{"formula": "Ag2Nb2N3F3", "sg": "C2", "case": "substitutional cobalt impurity at the silver site (Co_Ag) (next to 3 F and 2 N), 25% Co", "xc": "DFT-PBEsol", "net μ_spin per cell [Bohr magnetons]": 2, "largest atomic spin magnetic moment [Bohr magnetons]": 1.700}
{"formula": "W2Ta2S3Te3Se2", "sg": "P3m1", "xc": "rVV10", "heat of formation [eV atom⁻¹]": -0.5}
{"formula": "titanium trisulfide", "sg": "P21/m", "case": "substitutional scandium impurity at the titanium site (Sc_Ti), 25% Sc", "xc": "DFT (LDA)", "calculated HOMO-LUMO energy gap ΔEHL [eV]": 0.000}
{"formula": "HfZrO4", "sg": "Pc", "xc": "SevenNet-l3i5 (machine-learned potential)", "cell volume per atom [Å³ per atom]": 12}
{"formula": "Al4BAs4Sb", "sg": "P1", "case": "substitutional germanium impurity at the aluminum site (Ge_Al) (site 1 of 4), 1 in 12", "xc": "MS2", "remark": "doubtful: it includes the strain energy of another functional's geometry", "substitutional energy [eV]": 1.5}
{"formula": "ordered PbS0.25Se0.5Te0.25", "sg": "Pmm2", "case": "neutral selenium vacancy (V_Se) (site 2 of 2), 32-atom cell", "xc": "DFT-PBEsol", "mean outward NN displacement Δr around the defect [Å]": -0.094, "largest displacement magnitude among host-lattice atoms [Å]": 0.222}
{"formula": "θ-tantalum nitride", "case": "neutral hydrogen interstitial defect (H_i), 36-atom cell, Ta-rich", "xc": "PET-OMat-S (machine-learned potential)", "formation energy [eV]": 1.0}
{"formula": "In2Al2SiO8", "sg": "C2/m", "xc": "PBE+D3", "effective mass of electrons [m0]": 0.32}
{"formula": "CdAs", "sg": "Pbca", "xc": "DFT-PBEsol", "length of lattice vector a [Å]": 5.949, "length of lattice vector b [Å]": 7.796, "lattice parameter c [Å]": 8.005, "D_calc [g/cm³]": 6.703, "average nearest-neighbor distance ⟨dNN⟩ [Å]": 2.541, "minimum nearest-neighbour distance [Å]": 2.457, "experimental value": "a = 5.993, b = 7.819, c = 8.011 Å (powder, X-ray diffraction, on the paper's own axes), density 6.63 g/cm³ (orthorhombic)"}
{"formula": "rutile vanadium dioxide", "sg": "P42/mnm", "case": "(100) facet, 11.3 Å film", "xc": "RPBE", "density of states within about 0.2 eV of the Fermi energy [states/eV per atom]": 0.657}
{"formula": "C54-titanium disilicide", "case": "(010) facet, 6.2 Å film", "xc": "DFT-PBE", "average nearest-neighbor distance ⟨dNN⟩ [Å]": 2.523, "geometric slab thickness excluding atomic radii [Å]": 5.201, "minimum nearest-neighbour distance [Å]": 2.489}
{"formula": "Pb2SSe", "sg": "P4/mmm", "case": "(110) surface, 9.0 Å film", "xc": "MACE-MPA-0 (machine-learned potential)", "surface formation energy [J/m^2]": 0.2}
{"formula": "TiNbMo2", "sg": "Imm2", "xc": "DFT-PBE", "density of states within about 0.2 eV of the Fermi energy [states/eV per atom]": 0.884, "Fermi velocity averaged over the Fermi surface [10⁵ m/s]": 4.145, "polycrystalline shear modulus in the Voigt-Reuss-Hill approximation [GPa]": 66.11, "E_Hill [GPa]": 177.8, "VRH Poisson's ratio": 0.345, "longitudinal wave velocity of the polycrystalline aggregate [km/s]": 5.765}
{"formula": "Cd6Te5Se", "sg": "P31m", "case": "(10-10) surface, 13.9 Å film", "xc": "SCAN", "conduction band minimum below the vacuum level [eV]": 4.2}
{"formula": "InCu3O2", "sg": "R-3m", "case": "(0001) facet, 9.7 Å film", "xc": "PBEsol+D3(BJ)", "density of states within about 0.2 eV of the Fermi energy [states/eV per atom]": 0.052}
{"formula": "SnBeS2", "sg": "Cm", "xc": "HSE06@PBE", "calculated direct band gap [eV]": 2.885}
{"formula": "MoSSe", "sg": "P63mc", "case": "two-dimensional crystal, 2 layers", "xc": "DFT-r2SCAN", "remark": "doubtful", "ionization energy [eV]": 4.6}
{"formula": "PbSn4Te5", "sg": "I4/mmm", "case": "(110) facet, 9.7 Å film", "xc": "RPBE", "ionization energy [eV]": 4.2}
{"formula": "CSi3", "sg": "Pm", "case": "neutral silicon vacancy (V_Si) (site 2 of 9), 24-atom cell", "xc": "DFT-PBEsol", "mean outward NN displacement Δr around the defect [Å]": -0.501, "largest displacement magnitude among host-lattice atoms [Å]": 1.143}
{"formula": "Zn3SiGe2N6", "sg": "C2/m", "case": "neutral zinc vacancy (V_Zn) (site 2 of 2), 36-atom cell", "xc": "DFT-HSE06", "remark": "doubtful: a missing or small moment may come from starting with too little spin, or none", "net μ_spin per cell [Bohr magnetons]": 0.000, "largest atomic spin magnetic moment [Bohr magnetons]": 0.000}
{"formula": "AgBiOCl2", "sg": "Cmcm", "case": "sheet, 2 layers", "xc": "DFT (LDA)", "remark": "doubtful: the cells may differ in a second way, such as a distortion that only some of them made, so their differences needn't come from the stated change", "conduction band minimum below the vacuum level [eV]": 4.1}
{"formula": "ordered Al0.375In0.375Ga0.25P0.25As0.75", "sg": "Pm", "xc": "DFT-PBEsol", "effective mass of electrons [m0]": 0.06}
{"formula": "ordered Sn0.5Si0.5HfO4", "sg": "Pmmm", "xc": "SevenNet-l3i5 (machine-learned potential)", "cell volume per atom [Å³ per atom]": 12}
{"formula": "zinc-blende aluminum antimonide", "case": "(110) facet, 11.0 Å film", "xc": "HSE06@PBE", "calculated direct band gap [eV]": 1.808, "experimental value": "bulk AlSb (zincblende, F-43m): smallest direct gap 2.3 eV (295 K, critical point E0, electroreflectance)"}
{"formula": "β-indium monoselenide", "sg": "P63/mmc", "case": "two-dimensional crystal, 3 layers", "xc": "DFT-HSE06", "conduction band minimum below the vacuum level [eV]": 4.3, "experimental value": "InSe (layered, R3m): electron affinity 4.45 eV (few layers)"}
{"formula": "InAlPAs", "sg": "R3m", "case": "(11-20) surface, 4.1 Å film", "xc": "HSE06@PBE", "calculated electronic band gap [eV]": 2.6}
{"formula": "ZB indium arsenide", "case": "(110) facet, 10.9 Å film", "xc": "DFT-PBE", "calculated direct band gap [eV]": 0.571, "experimental value": "bulk InAs (F-43m): band gap 0.36 eV"}
{"formula": "YTeCl", "sg": "P63mc", "case": "(11-20) facet, 6.4 Å film", "xc": "DFT-r2SCAN", "conduction band minimum below the vacuum level [eV]": 3.3}
{"formula": "WSeTe", "sg": "P63mc", "case": "two-dimensional crystal, 2 layers", "xc": "DFT (LDA)", "remark": "doubtful", "conduction band minimum below the vacuum level [eV]": 4.8}
{"formula": "ZnO", "sg": "P42/mnm", "case": "(100) surface, 8.3 Å film", "xc": "DFT-PBEsol", "calculated direct band gap [eV]": 1.094, "experimental value": "bulk ZnO (wurtzite, P63mc): band gap 3.37 eV (bulk)"}
{"formula": "LiPd", "sg": "P-6m2", "xc": "DFT-PBEsol", "length of lattice vector a [Å]": 2.746, "lattice parameter c [Å]": 4.174, "experimental value": "a = 2.767, c = 4.131 Å (diffraction)"}
{"formula": "ordered GeS0.5Se0.5", "sg": "Pmc21", "case": "two-dimensional crystal, 2 layers", "xc": "DFT (LDA)", "calculated direct band gap [eV]": 0.951, "experimental value": "bulk GeS0.5Se0.5 (alloy, Pnma): smallest direct gap 1.38 eV (polarised absorption and photoreflectance)"}